At the DFT (r2SCAN) level, calcium nickel oxide (Ca₃Ni₂O₅) (space group Cm, no. 8) shows a largest on-site spin moment of 1.600 Bohr magnetons.
According to rev-vdW-DF2, MnPSe₃ (space group R3̄, no. 148) (remark: not the ground state) has a largest on-site spin moment of 4.015 Bohr magnetons. Experiment gives MnPSe3 (R-3) an ordered moment of 3.6 μB (for Mn, 1.5 K, neutron powder diffraction).
At the DFT-PBE level, LaNdH6 (space group R-3m) (-3% uniaxial strain along [11-20]) shows a largest on-site spin moment of 2.925 Bohr magnetons, an energy difference ΔE with respect to the unstrained lattice of 3.236 meV per atom and a tension-positive uniaxial stress of -3.219 GPa.
According to HSE03, MnZn (space group Pm-3m) has a largest on-site spin moment of 3.969 Bohr magnetons. In the lab, Mn0.50Zn0.50 (alloy, β1, CsCl type, Pm-3m) shows an ordered moment of 3.4 μB (for Mn, canted, total Mn moment, neutron diffraction).
At the DFT-PBEsol level, hafnium vanadium oxide (Hf₃VO₈) (space group C2/m, no. 12) (under uniaxial strain of +1% in the [010] direction) shows a largest on-site spin moment of 0.804 Bohr magnetons, an energy difference ΔE with respect to the unstrained lattice of 1.101 meV per atom and a tension-positive uniaxial stress of 3.156 GPa.
According to DFT (r2SCAN), Ge₄Mn₂O₁₄Pb₃ (space group P321, no. 150) has a largest on-site spin moment of 3.630 Bohr magnetons.
According to DFT (LDA), molybdenum vanadium selenide (MoVSe₄) (space group P6̄m2, no. 187) ((0001) in-plane biaxial strain of -2.25%, no out-of-plane cell relaxation) has a largest on-site spin moment of 0.628 Bohr magnetons.
According to hybrid DFT (HSE06), VMoSSe3 (space group P3m1) has a largest on-site spin moment of 1.254 Bohr magnetons.